Calculated properties

We ran DFT-HSE06 on the (100) TiFe2Al5 surface in #139 (7.8 Å thick film) and found that its theoretical band gap is 0.0 eV.
When Ca2Li8AsP3 in #6 is calculated with CAM-B3LYP, the theoretical band gap is 4.4 eV.
When a sheet of platinum(IV) sulfide in #166 (1-layer slab) is calculated with GW (G₀W₀@r2SCAN), the theoretical band gap is 3.3 eV. Experimentally, PtS2 (1T layered, P-3m1) has a band gap of 1.03 eV (few layers, film, 3.8 nm, 77 K, STS).
When SnPbGe10S2Se10 in #8 is calculated with HSEsol, the theoretical band gap is 0.4 eV.
We ran r2SCAN-L on VNi3 in P63/mmc and found that its theoretical band gap is 0.0 eV.
When the (100) Ca4BiTe2I surface in #139 (15.8 Å thick film) is calculated with DFT-HSE06, the theoretical band gap is 1.8 eV.
When a sheet of Co2NiTe6 in #162 (N = 2 layers) is calculated with DFT-HSE06, the theoretical band gap is 0.0 eV.
When the (311) PtAg3 surface in #221 (4.8 Å thick film) is calculated with HSE03, the theoretical band gap is 0.0 eV.
We ran r2SCAN+SOC on the (100) Pd5Sn surface in #12 (8.3 Å thick film) and found that its theoretical band gap is 0.0 eV.
We ran DFT (LDA) on the (010) CaAgGe2 surface in #62 (10.8 Å thick film) and found that its theoretical band gap is 0.0 eV.
When Pt2AgCu4 in #160 is calculated with BEEF-vdW, the theoretical band gap is 0.0 eV.
We ran PBEsol+DMFT on PdNi2Sn4 in R-3m and found that its theoretical band gap is 0.0 eV.
We ran DFT-HSE06 on CaCu2O2 in #141 and found that its theoretical band gap is 2.8 eV.
We ran DFT-r2SCAN on the (0001) Mg6Rh2Pd surface in #164 (16.9 Å thick film) and found that its theoretical band gap is 0.0 eV.
We ran DFT-HSE06 on YIn3Ir4O14 in #166 and found that its theoretical band gap is 0.0 eV.
We ran DFT-PBEsol on the (110) surface of Ta5Rh4Pt in P4/mmm (4.0 Å film) and found that its theoretical band gap is 0.0 eV.
We ran HISS on scheelite lutetium orthophosphate and found that its theoretical band gap is 8.9 eV. When LuPO4 (I41/amd) is measured, the band gap is 8.3 eV.
When the (11-20) NaLiBe2As2 surface in #164 (7.6 Å thick film) is calculated with DFT-HSE06, the theoretical band gap is 2.0 eV.
When the (010) BaSrGe2 surface in #26 (6.3 Å thick film) is calculated with v2-sregTM, the theoretical band gap is 0.0 eV.
We ran DFT-HSE06 on Fe2PtAu in #123 and found that its theoretical band gap is 0.0 eV.
We ran HISS on CuBSSe in #9 and found that its theoretical band gap is 2.8 eV.
When the (001) Pt2Cu13 surface in #2 (10.9 Å thick film) is calculated with DFT-HSE06, the theoretical band gap is 0.0 eV.
When Ba2CaMgN8 in C2 is calculated with DFT-r2SCAN, the theoretical band gap is 0.0 eV.
When a (100) film of germanium monotelluride (roughly 12 angstroms thick) is calculated with DFT-HSE06, the theoretical band gap is 0.7 eV.